DFT results

compound & symmetry & functional & volume [Å³/atom] & lab value \\
\hline
BaB4S7 & Pmn21 & DFT-r2SCAN & 16.8 & - \\
Pd$_3$ErS$_4$ & #223 & DFT-r2SCAN & 18.4 & - \\
CaBiO3 & R3 & DFT-r2SCAN & 14.9 & - \\
AlInO$_2$ & #166 & DFT-r2SCAN & 11.7 & - \\
TiOCl & Pmmn & r2SCAN+U+rVV10 & 17.1 & volume 17.06 Å³/atom (diffraction) \\
Li2CoSiO4 & Pna21 & r2SCAN+U & 10.3 & - \\
Nb$_5$SrO$_8$ & #83 & DFT-r2SCAN & 12.6 & - \\
Ti$_3$Bi$_2$La$_2$O$_{12}$ & #42 & DFT-r2SCAN & 12.8 & - \\
MgNa$_2$Cl$_4$ & #55 & DFT-r2SCAN & 22.2 & - \\
gallium(III) sulfide & #44 & DFT-r2SCAN & 22.0 & Ga2S3 (Cc): volume 21.34 Å³/atom (294 K, diffraction) \\
Ta$_3$SnS$_6$ & #193 & DFT-r2SCAN & 21.2 & - \\
Ba$_2$SeS & #166 & r2SCAN+rVV10 & 34.3 & - \\